First-principles data

Formula, Symmetry, System, experiment, Theory, Average volume per atom [Å3/atom]
rhombohedral Li₃AgCl₄, R3m, biaxially strained by +1% in the (0001) plane, -, PBEsol, 22
trigonal CdHg₅Te₆, P3m1, +0.8% [0001] uniaxial strain, -, r2SCAN, 36
trigonal CsAgPbF₆, P312, -, -, r2SCAN+SOC, 23
MgHfAsP, P2/m, -, -, HISS, 20
rhombohedral ordered Cd₀.₂₅Zn₀.₇₅O, R3m, biaxially strained by -0.8% in the (11-20) plane, -, r2SCAN, 13
rhombohedral MgCdZnS₃, R3m, -2% [11-20] uniaxial strain, -, r2SCAN, 22
Mn₃ZnN antiperovskite, -, -, volume 11.88 Å³/atom (diffraction), r2SCAN, 12
BaMnWO6, P312, -2% uniaxial strain along [11-20], -, PBEsol, 14